Simulation summary

r2SCAN gives Fe5Ni (P4/mmm) (remark: not the ground state) a cell length a of 2.473 Å, a cell length c of 11.52 Å, a density ρ of 7.965 g/cm^3 and a mean nearest-neighbor separation of 2.473 Å.
HSE06 gives Fr4Na4SeTe3 (#107) (+3% [110] uniaxial strain) a cell length a of 7.605 Å, a cell length c of 16.95 Å, a density ρ of 4.900 g/cm^3, a mean nearest-neighbor separation of 3.339 Å, a minimum first-shell coordination distance d_min of Te of 3.144 Å and a largest Te–ligand distance in the first coordination shell of 3.239 Å.
HSE06 gives AlPSeTe3 (#1) a cell length a of 6.197 Å, a b lattice parameter of 6.344 Å, a cell length c of 6.583 Å, a density ρ of 4.422 g/cm^3, a mean nearest-neighbor separation of 2.379 Å and a mean separation ⟨d⟩ between aluminum and its 4 closest neighbors of 2.581 Å.
r2SCAN predicts that Bi2SrZn2 (#164) has a cell length a of 4.634 Å, a cell length c of 7.860 Å, a density ρ of 7.229 g/cm^3 and a mean nearest-neighbor separation of 2.912 Å.
r2SCAN gives InGa2AlSb4 (Amm2) a cell length a of 4.420 Å, a b lattice parameter of 8.835 Å, a cell length c of 12.51 Å, a density ρ of 5.222 g/cm^3, a mean nearest-neighbor separation of 2.682 Å and a minimum first-shell coordination distance d_min of Al of 2.684 Å.
r2SCAN predicts that fluorite-type cobalt disilicide has a cell length a of 5.315 Å, a density ρ of 5.092 g/cm^3, a mean nearest-neighbor separation of 2.301 Å, a minimum first-shell coordination distance d_min of Si of 2.301 Å and a largest Si–ligand distance in the first coordination shell of 2.301 Å. As measured, CoSi2 (Fm-3m) has a = 5.356 Å (CaF2 structure, 298 K) and a density of 4.95 g/cm³ (cubic).
PBEsol predicts that InAlN2 (P-4m2) (at 6 GPa) has a cell length a of 3.257 Å, a cell length c of 4.644 Å, a density ρ of 5.723 g/cm^3, a mean nearest-neighbor separation of 1.952 Å, a minimum first-shell coordination distance d_min of In of 2.113 Å and a largest In–ligand distance in the first coordination shell of 2.113 Å.
PBEsol predicts that BaO6SW (#143) has a cell length a of 5.393 Å, a cell length c of 5.512 Å, a density ρ of 5.373 g/cm^3 and a mean nearest-neighbor separation of 1.766 Å.
PBEsol gives AlIrY (#189) a cell length a of 6.939 Å, a density ρ of 9.123 g/cm^3 and a mean nearest-neighbor separation of 2.721 Å.
r2SCAN predicts that Ge5Sn (#156) (pressure: 4.5 GPa) has a cell length a of 4.039 Å, a cell length c of 9.924 Å, a density ρ of 5.708 g/cm^3, a mean nearest-neighbor separation of 2.438 Å, a minimum first-shell coordination distance d_min of Sn of 2.530 Å and a largest Sn–ligand distance in the first coordination shell of 2.594 Å.
r2SCAN gives Ni2RuW (#139) a cell length a of 3.639 Å, a cell length c of 7.544 Å, a density ρ of 13.38 g/cm^3 and a mean nearest-neighbor separation of 2.573 Å.
r2SCAN gives As2Cu2Zr (#164) a cell length a of 3.946 Å, a cell length c of 6.350 Å, a density ρ of 7.140 g/cm^3 and a mean nearest-neighbor separation of 2.465 Å.
r2SCAN gives CrV7 (#139) (-1.5% (001) biaxial strain) a cell length a of 4.118 Å, a cell length c of 12.06 Å, a density ρ of 6.632 g/cm^3, a mean nearest-neighbor separation of 2.539 Å, a minimum first-shell coordination distance d_min of Cr of 2.530 Å and a largest Cr–ligand distance in the first coordination shell of 2.530 Å.
r2SCAN gives GeSi7 (#156) a cell length a of 3.848 Å, a cell length c of 12.72 Å, a density ρ of 2.740 g/cm^3, a mean nearest-neighbor separation of 2.361 Å, a minimum first-shell coordination distance d_min of Ge of 2.375 Å and a largest Ge–ligand distance in the first coordination shell of 2.412 Å.
r2SCAN predicts that L12 Pd3Ti has a cell length a of 3.893 Å, a density ρ of 10.33 g/cm^3, a mean nearest-neighbor separation of 2.753 Å, a minimum first-shell coordination distance d_min of Ti of 2.753 Å and a largest Ti–ligand distance in the first coordination shell of 2.753 Å. In experiments on it, a = 3.82 Å (diffraction).
PBEsol gives Ir2RhTa3Zr6 (#65) (+0.75% (100) biaxial strain) a cell length a of 4.614 Å, a b lattice parameter of 14.06 Å, a cell length c of 6.871 Å, a density ρ of 11.76 g/cm^3, a mean nearest-neighbor separation of 2.849 Å and a minimum first-shell coordination distance d_min of Ta of 2.935 Å.
r2SCAN predicts that Pd2Ag2Al (I4/mmm) has a cell length a of 2.910 Å, a cell length c of 18.32 Å, a density ρ of 9.756 g/cm^3 and a mean nearest-neighbor separation of 2.695 Å.
r²SCAN+D3(BJ) gives O2S2Sb4SeTe (#8) a cell length a of 11.53 Å, a b lattice parameter of 4.101 Å, a cell length c of 10.39 Å, a density ρ of 5.495 g/cm^3, a mean nearest-neighbor separation of 2.328 Å and an angle β between the conventional lattice vectors a and c of 103.7 degrees.
r2SCAN gives Hf2N2S (#164) (+1.5% [0001] uniaxial strain) a cell length a of 3.558 Å, a cell length c of 6.496 Å, a density ρ of 9.725 g/cm^3, a mean nearest-neighbor separation of 2.246 Å, a minimum first-shell coordination distance d_min of S of 2.819 Å and a largest S–ligand distance in the first coordination shell of 3.146 Å.
r2SCAN predicts that CuGa2PtSr (#119) (remark: doubtful: two programs disagree under PBEsol) has a cell length a of 4.367 Å.
r²SCAN+D3(BJ) predicts that Sb3ScSe4Te2 (#6) has a cell length a of 7.110 Å, a b lattice parameter of 4.061 Å, a cell length c of 10.09 Å, a density ρ of 5.765 g/cm^3, a mean nearest-neighbor separation of 2.785 Å and an angle β between the conventional lattice vectors a and c of 103.9 degrees.
r2SCAN gives Ge5Si3W4 (#44) (pressure: 10 GPa) a cell length a of 4.572 Å, a b lattice parameter of 9.144 Å, a cell length c of 7.929 Å, a density ρ of 11.85 g/cm^3, a mean nearest-neighbor separation of 2.597 Å and a minimum first-shell coordination distance d_min of Ge of 2.583 Å.
r2SCAN gives LiInSSe (I212121) (+1.5% uniaxial strain along [100]) a cell length a of 5.871 Å, a b lattice parameter of 5.883 Å, a cell length c of 11.39 Å, a density ρ of 3.928 g/cm^3, a mean nearest-neighbor separation of 2.489 Å and a minimum first-shell coordination distance d_min of Se of 2.556 Å.
r2SCAN predicts that CdF6Tl2Zn (#123) (pressure: 4 GPa) has a cell length a of 4.232 Å, a cell length c of 8.324 Å, a density ρ of 7.804 g/cm^3, a mean nearest-neighbor separation of 2.215 Å, a minimum first-shell coordination distance d_min of F of 1.924 Å and a largest F–ligand distance in the first coordination shell of 2.116 Å.